Simulation summary

According to r2SCAN, monoclinic calcium molybdenum oxide (Ca$_3$MoO$_6$) (P2$_1$/c) has a theoretical least direct gap of 3.01 eV.
At the r2SCAN level, triclinic sodium lithium tungsten oxide (Na$_3$LiWO$_5$) (P-1) shows a theoretical least direct gap of 3.95 eV.
At the HSE06 level, CuScS2 (R-3m) shows a theoretical least direct gap of 3.22 eV, a density of 3.26 g/cm³ and an energy above competing phases of 49 meV/atom. Experimentally, CuScS2 (P3m1) has a smallest direct gap of 2.3 eV (optical absorption).
According to HSE06, trigonal RbY(SeO$_4$)$_2$ (P-3m1) has a theoretical least direct gap of 6.17 eV and a theoretical band gap with spin-orbit coupling of 6.10 eV.
According to HSE06, K2NiF4-type Ba$_2$ZrO$_4$ has a theoretical least direct gap of 4.79 eV.
At the HSE06 level, MgZn2O3 (Imm2) shows a theoretical least direct gap of 3.21 eV. In the lab, MgZn2O3 (alloy, P63mc) shows a band gap of 3.99 eV (film, optical transmission).
At the HSE06 level, orthorhombic barium thorium selenide (Ba$_2$ThSe$_4$) (Pbam) shows a theoretical least direct gap of 2.83 eV.
According to r²SCANh, chalcopyrite BeSiAs$_2$ has a theoretical least direct gap of 1.77 eV, a theoretical band gap with spin-orbit coupling of 1.67 eV, a density of 4.12 g/cm³ and an energy above competing phases of -123 meV/atom.
According to HSE06, luzonite-type In$_{0.25}$Ga$_{0.75}$P (P-43m) has a theoretical least direct gap of 2.05 eV.
According to HSE06, orthorhombic SrSbF$_5$ (Pbcm) has a theoretical least direct gap of 6.33 eV and a theoretical band gap with spin-orbit coupling of 6.13 eV.
According to HSE06, monoclinic barium indium telluride (BaIn$_4$Te$_7$) (Pc) has a theoretical least direct gap of 1.82 eV.
According to HSE06, half-Heusler DyNiBi (remark: 4f levels left out) has a theoretical least direct gap of 1.17 eV.
According to HSE06, monoclinic barium praseodymium osmium oxide (Ba$_2$PrOsO$_6$) (C2/m) (remark: 4f levels left out) has a theoretical least direct gap of 2.22 eV and a theoretical band gap with spin-orbit coupling of 1.97 eV.
At the HSE06 level, monoclinic silver cadmium indium selenide (AgCd$_2$InSe$_4$) (Cm) shows a theoretical least direct gap of 0.74 eV.
At the HSE06 level, tetragonal Hf$_3$GeO$_8$ (I-42m) shows a theoretical least direct gap of 6.57 eV.
At the HSE06 level, cubic Ca$_3$SbN (Pm-3m) shows a theoretical least direct gap of 1.10 eV.
At the HSE06 level, monoclinic strontium aluminum oxide (SrAl$_2$O$_4$) (P2$_1$/m) shows a theoretical least direct gap of 6.40 eV and a theoretical band gap with spin-orbit coupling of 6.38 eV. When SrAl2O4 (P21) is measured, the optical gap is 6.5 eV (onset of fundamental absorption in VUV spectra).
At the HSE06 level, monoclinic calcium lead oxide (Ca$_2$Pb$_3$O$_8$) (C2/m) shows a theoretical least direct gap of 2.64 eV.
At the r2SCAN level, monoclinic potassium tungsten oxide (K$_2$WO$_4$) (C2/m) shows a theoretical least direct gap of 5.43 eV.
At the HSE06 level, orthorhombic thallium copper titanium sulfide (TlCuTiS$_3$) (Cmcm) shows a theoretical least direct gap of 0.55 eV.
According to r²SCAN+rVV10, rhombohedral zinc aluminum selenide (Zn$_3$Al$_2$Se$_6$) (R3) has a theoretical least direct gap of 2.41 eV.
According to r²SCAN+U, triclinic nickel niobium oxide (NiNbO$_3$) (P-1) has a theoretical least direct gap of 0.83 eV.
At the HSE06 level, SrYScTe4 (P2/m) shows a theoretical least direct gap of 1.02 eV and a theoretical band gap with spin-orbit coupling of 0.73 eV.
According to HSE06, alpha-NaFeO2-type SrHfN2 (R-3m) has a theoretical least direct gap of 1.85 eV.
At the HSE06 level, Ba4Nb2O9 (P321) shows a theoretical least direct gap of 5.25 eV.
According to HSE06, Sr3W2O9 (C2/c) has a theoretical least direct gap of 4.45 eV, a density of 7.08 g/cm³ and an energy above competing phases of 29 meV/atom.
According to HSE06, wurtzite-derived Zn$_3$MoN$_4$ has a theoretical least direct gap of 3.56 eV.
At the HSE06 level, monoclinic Ca$_4$NdO(BO$_3$)$_3$ (Cm) (remark: 4f levels left out) shows a theoretical least direct gap of 6.20 eV and a theoretical band gap with spin-orbit coupling of 6.19 eV.
At the HSE06+D3 level, tetragonal gallium bismuth arsenide (Ga$_2$BiAs) (I-42d) shows a theoretical least direct gap of 0.15 eV, a theoretical band gap with spin-orbit coupling of 0.00 eV and a density of 6.81 g/cm³.
At the HSE06 level, rhombohedral indium vanadium oxide (In$_3$VO$_6$) (R-3) shows a theoretical least direct gap of 1.74 eV.
According to HSE06, InTaO3 (C2/m) has a theoretical least direct gap of 2.56 eV, a density of 6.52 g/cm³ and an energy above competing phases of 73 meV/atom.
According to HSE06, K4MgMo3O12 (P-1) has a theoretical least direct gap of 5.89 eV.